When an atomically thin sheet of rhombohedral BiSbTe3 (R3m) (2-layer slab) is calculated with PET-OMat-S+D3(BJ) (machine-learned potential), the energy of cleavage is 0.40 J m-2.
We ran GGA-PBE on a Ti-on-Sb substitution (Ti_Sb) in monoclinic TaSbO5 (Pm) (1 out of 4) and found that its computed largest gap near EF is 1.709 eV and its computed energy separation between the highest filled and lowest empty states is 0.000 eV.
When a (11-20)-oriented ferroelectric LiNbO3 surface (film thickness 10.3 Å) is calculated with GGA-PBE, the VBM depth below vacuum is 6.95 eV.
When a (010)-oriented monoclinic PtNiGe2 surface (P2_1/m) (film thickness 3.6 Å) is calculated with r2SCAN+rVV10, the computed VBM–CBM gap is 0.00 eV.
When a neutral Al-site vacancy (V_Al) in monoclinic Y2ScAlN4 (P2/m) (calculated in a cell of 32 atoms) is calculated with GGA-PBE, the average nearest-neighbor outward relaxation at the defect site is 0.186 Å and the maximum atomic displacement in the host lattice is 0.195 Å.
We ran GGA-PBE on a (11-20)-oriented trigonal Cd2SSe surface (P3m1) (film thickness 8.6 Å) and found that its computed VBM–CBM gap is 1.69 eV.
We ran r2SCAN meta-GGA on a (100)-oriented orthorhombic TiGeSi surface (Fdd2) (film thickness 3.7 Å) and found that its mean density of states in a window of roughly ±0.4 eV centred on EF is 0.627 states/eV per atom.
We ran GGA-PBE on a neutral P-site vacancy (V_P) (9-fold site) in trigonal MoRuP (P31m) (calculated in a cell of 27 atoms) and found that its mean density of states in a window of roughly ±0.4 eV centred on EF is 0.777 states/eV per atom.
We ran GGA-PBEsol on a (110)-oriented double perovskite LiBa2ReO6 surface (film thickness 8.6 Å) and found that its VBM depth below vacuum is 5.65 eV.
When a (010)-oriented monoclinic HfSnO4 surface (P2_1/m) (film thickness 6.9 Å) is calculated with MACE-MPA-0 (machine-learned potential), the surface energy γ is 0.96 J m-2.
We ran vdW-DF-cx on a neutral P-site vacancy (V_P) (next to 3 Al and 3 In) in trigonal In2AlP3 (P-3m1) (calculated in a cell of 24 atoms) and found that its mean density of states in a window of roughly ±0.4 eV centred on EF is 0.307 states/eV per atom.
When cubic Ni2SiO4 (Fd-3m) is calculated with HSE06 hybrid DFT, the computed largest gap near EF is 4.561 eV, the computed energy separation between the highest filled and lowest empty states is 4.561 eV and the largest on-site spin moment is 1.708 μ_B. In the lab, Ni2SiO4 (Pnma) shows an ordered moment of 2.03 μB (for Ni, 2 K, neutron powder diffraction).